First-principles data

We ran PET-OMat-S (machine-learned potential) on TiNbAl6 [P4/mmm] and found that its heat of formation is -0.41 eV per atom.
We ran GGA-PBEsol on Li8PtO6 [R-3, No. 148] (5 GPa) and found that its total (electronic + ionic) dielectric constant is 9.2.
When BaTiO2 [R3m] is calculated with SevenNet-0 (machine-learned potential), the Hill-averaged shear modulus G_H is 15.65 GPa, the Young's modulus (Voigt–Reuss–Hill average) is 43.61 GPa, the elastic stiffness coefficient c11 is 77.06 GPa, the elastic stiffness coefficient c12 is 55.55 GPa, the elastic stiffness coefficient c13 is 55.04 GPa and the elastic stiffness coefficient c33 is 153.1 GPa.
In the lab, Se (P3121) shows a hole mass of 1.4 m_e (trigonal, density-of-states), a shear modulus of 9 GPa, a Young's modulus of 23.4 GPa (hexagonal, isotropic average from single-crystal elastic constants, ultrasonics), a C11 of 18.7 GPa (hexagonal, single crystal, 300 K) and a C12 of 6.6 GPa (single crystal). We ran PBE+D3(BJ) on Se (selenium) [P3121, No. 152] and found that its hole eff. mass (directional harmonic avg.) is 0.234 mₑ, its Hill-averaged shear modulus G_H is 19.06 GPa, its Young's modulus (Voigt–Reuss–Hill average) is 46.57 GPa, its elastic stiffness coefficient c11 is 36.11 GPa and its elastic stiffness coefficient c12 is 9.58 GPa.
We ran HSE06@PBE on a nanosheet of ordered W0.5Mo0.5Se2 (biaxially strained in plane by +1.5%) and found that its calculated band-gap energy is 1.99 eV.
When TiTaGe2Si2 [F222] (+0.8% biaxial strain in the (001) plane) is calculated with DFT-LDA, the maximum first-shell Ta–neighbour separation r_max is 2.833 Å and the out-of-plane strain ε_⊥ for the (001) orientation is -0.371 %.
When ordered Ge1.5Si1.5N4 [Pm, No. 6] ([001] axis strained uniaxially by -0.5%) is calculated with GGA-PBEsol, the hole eff. mass (directional harmonic avg.) is 1.201 mₑ, the elastic strain energy is 0.266 meV/atom and the longitudinal stress in uniaxial tension (+) or compression (−) is -1.180 GPa.
We ran MS2 on Te2MoO9 [P-3m1, No. 164] (remark: doubtful: it includes the strain energy of another functional's geometry) and found that its heat of formation is -1.16 eV per atom.
When unstrained Re3N (P-6m2) is measured, a = 2.811, c = 7.154 Å. We ran GGA-PBEsol on Re3N [P-6m2, No. 187] (+1% biaxial strain parallel to (11-20)) and found that its unit-cell parameter a is 2.823 Å, its unit-cell parameter c is 7.179 Å, its crystal density is 19.36 g/cm³, its mean distance to the closest neighbouring atom is 2.293 Å, its shortest N nearest-neighbour distance is 2.156 Å and its maximum first-shell N–neighbour separation r_max is 2.167 Å.
Experimentally, BaZr0.5Sn0.5O3 (alloy, Pm-3m) has a band gap of 4.2 eV (UV-vis diffuse reflectance at room temperature). We ran r²SCAN on Ba2ZrSnO6 [P4/mmm, No. 123] and found that its calculated direct gap E_g,dir is 2.993 eV.
We ran GGA-PBE on a nanosheet of ScSbSeTe2 (biaxially strained in plane by +2.4%) and found that its lowest zone-center optical phonon frequency (negative if imaginary) is 42.42 cm^-1.
When ordered AlP0.5Sb0.5 [P4/mmm, No. 123] (1.5 GPa) is calculated with GGA-PBE, the mean atomic volume is 19.9 Å³ per atom.